Simulation summary

## Ta$_6$CN$_2$ in P-31m, ordered P-31m structure with 67% unlike-atom pairs
PET-OMat-S (machine-learned potential) results
configurational energy (P312 ordering taken as zero): 30.52 meV per atom

## Re in P6$_3$/mmc, +1% strain applied along the [0001] axis
DFT (PBE) results
mean atomic volume: 15.0 Å3/atom

## Mn$_3$Pt$_3$SbP$_2$ in P-6
MACE-MPA-0 (machine-learned potential) results
formation energy from the elements: -0.30 eV atom⁻¹

## Sc$_5$InN$_6$ in P2/m, +1.6% isotropic strain within the (001) plane
WC results
calculated smallest valence-to-conduction band gap at the same k-point: 0.372 eV

## Ta$_2$NbN$_3$ in P3
DFT (PBEsol) results
electronic DOS in a window of about ±0.4 eV centered on the Fermi energy: 0.120 states/eV per atom

## cubic CdSe in F-43m
r2SCAN+rVV10 results
mean atomic volume: 28.5 Å3/atom
lab value: CdSe (P63mc): volume 28.05 Å³/atom (diffraction)

## Y$_2$ScGaN$_4$ in R-3m, constrained to the Y$_2$ScInN$_4$ lattice
PBE0 results
calculated smallest valence-to-conduction band gap at the same k-point: 3.214 eV

## ordered AlP$_{0.5}$Sb$_{0.5}$ in R-3m
DFT (PBEsol) results
remark: without LO-TO splitting
highest optical phonon frequency at Γ: 309 cm-1

## Sr$_2$CdGeO$_5$ in Pmm2
MACE-MPA-0 (machine-learned potential) results
softest optical mode frequency at q = 0 (negative if unstable): -254.8 cm-1

## Rb$_2$SrPbBr$_6$ in P2$_1$/c, -1.2% strain applied along the [100] axis
DFT (PBE) results
hole effective mass (harmonic mean over directions): 0.509 m_e
strain-induced change in total energy: 0.447 meV per atom
uniaxial stress (tension positive): -0.277 GPa

## Zn$_3$CTe in Pmmm
MACE-MPA-0 (machine-learned potential) results
remark: without LO-TO splitting
highest optical phonon frequency at Γ: 516 cm-1

## ω-Ti, under 2 GPa pressure
rev-vdW-DF2 results
remark: doubtful: the average over energy may be far from the value at the Fermi level itself, and can even change the other way
electronic DOS in a window of about ±0.2 eV centered on the Fermi energy: 0.983 states/eV per atom